DFT results

We ran PET-MAD-S 1.6 (machine-learned potential) on zinc-blende indium nitride (+3% biaxial strain in the (111) plane) (remark: without LO-TO splitting) and found that its ω_max(Γ) is 443 cm^-1. In experiments on InN (F-43m), the highest zone-centre phonon is 457 cm⁻¹ (film, Raman scattering).
When HfNbCN (P4/mmm) (+0.5% biaxial strain in the (001) plane) is calculated with SevenNet-0 (machine-learned potential) (remark: without LO-TO splitting), the ω_max(Γ) is 461 cm^-1.
When In₂GaSb₂As (Imm2) is calculated with PET-OMAD-S (machine-learned potential) (remark: without LO-TO splitting), the ω_max(Γ) is 213 cm^-1.
We ran DFT-PBEsol on fluorite-type CoSi2 (Fm-3m) (at 3 GPa) (remark: without LO-TO splitting) and found that its ω_max(Γ) is 354 cm^-1.